Simulation summary

Nb₃Sb₂Se₅ [I-43m] by a learned potential, on a structure that the potential relaxed and DFT didn't -> equilibrium volume V0 from ML force field relaxation only (no DFT relaxation) 20.07 Å3/atom, MLFF formation energy E_form of the MLFF-optimised structure without DFT re-optimisation -0.732 eV per atom, MLIP energy above competing phases (MLIP-relaxed structure, no DFT relaxation) 84 meV/atom
AlIn₃Mg₆B₈ [P-6m2] by a learned potential, on a structure that the potential relaxed and DFT didn't -> equilibrium volume V0 from ML force field relaxation only (no DFT relaxation) 13.39 Å3/atom, MLFF formation energy E_form of the MLFF-optimised structure without DFT re-optimisation -0.117 eV per atom, MLIP energy above competing phases (MLIP-relaxed structure, no DFT relaxation) 37 meV/atom
ZrY₂H₈ [R-3m] by a learned potential, on a structure that the potential relaxed and DFT didn't -> equilibrium volume V0 from ML force field relaxation only (no DFT relaxation) 9.23 Å3/atom, MLFF formation energy E_form of the MLFF-optimised structure without DFT re-optimisation -0.629 eV per atom, MLIP energy above competing phases (MLIP-relaxed structure, no DFT relaxation) 33 meV/atom
Cu₁₅Mg₆Li₁₅Sb₄ [P-3m1] by a learned potential, on a structure that the potential relaxed and DFT didn't -> equilibrium volume V0 from ML force field relaxation only (no DFT relaxation) 15.90 Å3/atom, MLFF formation energy E_form of the MLFF-optimised structure without DFT re-optimisation -0.322 eV per atom, MLIP energy above competing phases (MLIP-relaxed structure, no DFT relaxation) 24 meV/atom
NaMgBi [P63mc] by a learned potential, on a structure that the potential relaxed and DFT didn't -> equilibrium volume V0 from ML force field relaxation only (no DFT relaxation) 27.18 Å3/atom, MLFF formation energy E_form of the MLFF-optimised structure without DFT re-optimisation -0.473 eV per atom, MLIP energy above competing phases (MLIP-relaxed structure, no DFT relaxation) 33 meV/atom
Rh₃YSi₂ [Imma] by a learned potential, on a structure that the potential relaxed and DFT didn't -> equilibrium volume V0 from ML force field relaxation only (no DFT relaxation) 15.48 Å3/atom, MLFF formation energy E_form of the MLFF-optimised structure without DFT re-optimisation -1.091 eV per atom, MLIP energy above competing phases (MLIP-relaxed structure, no DFT relaxation) -35 meV/atom
Pd₂PTe₂ [P-3m1] by a learned potential, on a structure that the potential relaxed and DFT didn't -> equilibrium volume V0 from ML force field relaxation only (no DFT relaxation) 20.33 Å3/atom, MLFF formation energy E_form of the MLFF-optimised structure without DFT re-optimisation -0.168 eV per atom, MLIP energy above competing phases (MLIP-relaxed structure, no DFT relaxation) 258 meV/atom
TiPb₂S₂ [P-3m1] by a learned potential, on a structure that the potential relaxed and DFT didn't -> equilibrium volume V0 from ML force field relaxation only (no DFT relaxation) 22.51 Å3/atom, MLFF formation energy E_form of the MLFF-optimised structure without DFT re-optimisation -0.873 eV per atom, MLIP energy above competing phases (MLIP-relaxed structure, no DFT relaxation) 14 meV/atom
YLiSi [P-6m2] by a learned potential, on a structure that the potential relaxed and DFT didn't -> equilibrium volume V0 from ML force field relaxation only (no DFT relaxation) 19.27 Å3/atom, MLFF formation energy E_form of the MLFF-optimised structure without DFT re-optimisation -0.504 eV per atom, MLIP energy above competing phases (MLIP-relaxed structure, no DFT relaxation) 152 meV/atom
InCdLi [Pmma] by a learned potential, on a structure that the potential relaxed and DFT didn't -> equilibrium volume V0 from ML force field relaxation only (no DFT relaxation) 20.17 Å3/atom, MLFF formation energy E_form of the MLFF-optimised structure without DFT re-optimisation -0.218 eV per atom, MLIP energy above competing phases (MLIP-relaxed structure, no DFT relaxation) 16 meV/atom
BaLaPt2 [Amm2] by a learned potential, on a structure that the potential relaxed and DFT didn't -> equilibrium volume V0 from ML force field relaxation only (no DFT relaxation) 26.53 Å3/atom, MLFF formation energy E_form of the MLFF-optimised structure without DFT re-optimisation -0.844 eV per atom, MLIP energy above competing phases (MLIP-relaxed structure, no DFT relaxation) 76 meV/atom
AgOsO3 [Fd-3m] by a learned potential, on a structure that the potential relaxed and DFT didn't -> equilibrium volume V0 from ML force field relaxation only (no DFT relaxation) 12.92 Å3/atom, MLFF formation energy E_form of the MLFF-optimised structure without DFT re-optimisation -0.679 eV per atom, MLIP energy above competing phases (MLIP-relaxed structure, no DFT relaxation) 46 meV/atom
BeIr₃B [R3c] by a learned potential, on a structure that the potential relaxed and DFT didn't -> equilibrium volume V0 from ML force field relaxation only (no DFT relaxation) 12.34 Å3/atom, MLFF formation energy E_form of the MLFF-optimised structure without DFT re-optimisation 0.075 eV per atom, MLIP energy above competing phases (MLIP-relaxed structure, no DFT relaxation) 440 meV/atom
SrAs₂ [Pmmn] by a learned potential, on a structure that the potential relaxed and DFT didn't -> equilibrium volume V0 from ML force field relaxation only (no DFT relaxation) 27.39 Å3/atom, MLFF formation energy E_form of the MLFF-optimised structure without DFT re-optimisation -0.789 eV per atom, MLIP energy above competing phases (MLIP-relaxed structure, no DFT relaxation) 106 meV/atom
Sn₂Ni₂K [I4/mmm] by a learned potential, on a structure that the potential relaxed and DFT didn't -> equilibrium volume V0 from ML force field relaxation only (no DFT relaxation) 22.43 Å3/atom, MLFF formation energy E_form of the MLFF-optimised structure without DFT re-optimisation -0.088 eV per atom, MLIP energy above competing phases (MLIP-relaxed structure, no DFT relaxation) 223 meV/atom
Pd₇Li₂Ge₃ [Pbam] by a learned potential, on a structure that the potential relaxed and DFT didn't -> equilibrium volume V0 from ML force field relaxation only (no DFT relaxation) 14.97 Å3/atom, MLFF formation energy E_form of the MLFF-optimised structure without DFT re-optimisation -0.380 eV per atom, MLIP energy above competing phases (MLIP-relaxed structure, no DFT relaxation) 234 meV/atom
MoAlScO₆ [P321] by a learned potential, on a structure that the potential relaxed and DFT didn't -> equilibrium volume V0 from ML force field relaxation only (no DFT relaxation) 10.43 Å3/atom, MLFF formation energy E_form of the MLFF-optimised structure without DFT re-optimisation -2.893 eV per atom, MLIP energy above competing phases (MLIP-relaxed structure, no DFT relaxation) 76 meV/atom
KH₃TeO₄ [P2₁] by a learned potential, on a structure that the potential relaxed and DFT didn't -> equilibrium volume V0 from ML force field relaxation only (no DFT relaxation) 13.75 Å3/atom, MLFF formation energy E_form of the MLFF-optimised structure without DFT re-optimisation -1.296 eV per atom, MLIP energy above competing phases (MLIP-relaxed structure, no DFT relaxation) 37 meV/atom
Na₃BO₃ [P6₃/m] by a learned potential, on a structure that the potential relaxed and DFT didn't -> equilibrium volume V0 from ML force field relaxation only (no DFT relaxation) 12.02 Å3/atom, MLFF formation energy E_form of the MLFF-optimised structure without DFT re-optimisation -2.197 eV per atom, MLIP energy above competing phases (MLIP-relaxed structure, no DFT relaxation) 34 meV/atom [lab value: Na3BO3 (P21/c): volume = 12.18 Å³/atom (diffraction)]
Zn₂Rh₂La [I4/mmm] by a learned potential, on a structure that the potential relaxed and DFT didn't -> equilibrium volume V0 from ML force field relaxation only (no DFT relaxation) 18.35 Å3/atom, MLFF formation energy E_form of the MLFF-optimised structure without DFT re-optimisation -0.532 eV per atom, MLIP energy above competing phases (MLIP-relaxed structure, no DFT relaxation) 93 meV/atom
Mg₆BaP₂ [P4/mmm] by a learned potential, on a structure that the potential relaxed and DFT didn't -> equilibrium volume V0 from ML force field relaxation only (no DFT relaxation) 22.98 Å3/atom, MLFF formation energy E_form of the MLFF-optimised structure without DFT re-optimisation -0.471 eV per atom, MLIP energy above competing phases (MLIP-relaxed structure, no DFT relaxation) 152 meV/atom
CuRuLa₂Sb₄ [P-4m2] by a learned potential, on a structure that the potential relaxed and DFT didn't -> equilibrium volume V0 from ML force field relaxation only (no DFT relaxation) 24.56 Å3/atom, MLFF formation energy E_form of the MLFF-optimised structure without DFT re-optimisation -0.731 eV per atom, MLIP energy above competing phases (MLIP-relaxed structure, no DFT relaxation) 138 meV/atom
YGeS [P4/nmm] by a learned potential, on a structure that the potential relaxed and DFT didn't -> equilibrium volume V0 from ML force field relaxation only (no DFT relaxation) 20.46 Å3/atom, MLFF formation energy E_form of the MLFF-optimised structure without DFT re-optimisation -1.553 eV per atom, MLIP energy above competing phases (MLIP-relaxed structure, no DFT relaxation) 34 meV/atom
Ti₅Ba₄P₂O₉ [P4/mmm] by a learned potential, on a structure that the potential relaxed and DFT didn't -> equilibrium volume V0 from ML force field relaxation only (no DFT relaxation) 14.69 Å3/atom, MLFF formation energy E_form of the MLFF-optimised structure without DFT re-optimisation -2.854 eV per atom, MLIP energy above competing phases (MLIP-relaxed structure, no DFT relaxation) 27 meV/atom
Be₃Li₂Si [Cmcm] by a learned potential, on a structure that the potential relaxed and DFT didn't -> equilibrium volume V0 from ML force field relaxation only (no DFT relaxation) 10.98 Å3/atom, MLFF formation energy E_form of the MLFF-optimised structure without DFT re-optimisation -0.001 eV per atom, MLIP energy above competing phases (MLIP-relaxed structure, no DFT relaxation) 146 meV/atom
Ti2PtSb3 [P-4m2] by a learned potential, on a structure that the potential relaxed and DFT didn't -> equilibrium volume V0 from ML force field relaxation only (no DFT relaxation) 19.92 Å3/atom, MLFF formation energy E_form of the MLFF-optimised structure without DFT re-optimisation -0.476 eV per atom, MLIP energy above competing phases (MLIP-relaxed structure, no DFT relaxation) 143 meV/atom
Ti₂Y₂O₇ [P2₁] by a learned potential, on a structure that the potential relaxed and DFT didn't -> equilibrium volume V0 from ML force field relaxation only (no DFT relaxation) 11.53 Å3/atom, MLFF formation energy E_form of the MLFF-optimised structure without DFT re-optimisation -3.684 eV per atom, MLIP energy above competing phases (MLIP-relaxed structure, no DFT relaxation) -25 meV/atom [lab value: Ti2Y2O7 (Fd-3m): volume = 11.70 Å³/atom (293 K, diffraction), formation enthalpy = -3874 kJ/mol (298 K)]
Cu₉BaP₂ [I4/mmm] by a learned potential, on a structure that the potential relaxed and DFT didn't -> equilibrium volume V0 from ML force field relaxation only (no DFT relaxation) 14.65 Å3/atom, MLFF formation energy E_form of the MLFF-optimised structure without DFT re-optimisation -0.234 eV per atom, MLIP energy above competing phases (MLIP-relaxed structure, no DFT relaxation) 33 meV/atom
Cd₂Pt₄Si [P4/mmm] by a learned potential, on a structure that the potential relaxed and DFT didn't -> equilibrium volume V0 from ML force field relaxation only (no DFT relaxation) 15.92 Å3/atom, MLFF formation energy E_form of the MLFF-optimised structure without DFT re-optimisation -0.467 eV per atom, MLIP energy above competing phases (MLIP-relaxed structure, no DFT relaxation) 32 meV/atom
PtCs₂Ge [Cmcm] by a learned potential, on a structure that the potential relaxed and DFT didn't -> equilibrium volume V0 from ML force field relaxation only (no DFT relaxation) 50.32 Å3/atom, MLFF formation energy E_form of the MLFF-optimised structure without DFT re-optimisation -0.199 eV per atom, MLIP energy above competing phases (MLIP-relaxed structure, no DFT relaxation) 50 meV/atom
Co₂ZnNaO₄ [Imma] by a learned potential, on a structure that the potential relaxed and DFT didn't -> equilibrium volume V0 from ML force field relaxation only (no DFT relaxation) 9.38 Å3/atom, MLFF formation energy E_form of the MLFF-optimised structure without DFT re-optimisation -1.527 eV per atom, MLIP energy above competing phases (MLIP-relaxed structure, no DFT relaxation) 37 meV/atom
CaLi₂TeBr₂ [I4/mmm] by a learned potential, on a structure that the potential relaxed and DFT didn't -> equilibrium volume V0 from ML force field relaxation only (no DFT relaxation) 25.70 Å3/atom, MLFF formation energy E_form of the MLFF-optimised structure without DFT re-optimisation -1.757 eV per atom, MLIP energy above competing phases (MLIP-relaxed structure, no DFT relaxation) 73 meV/atom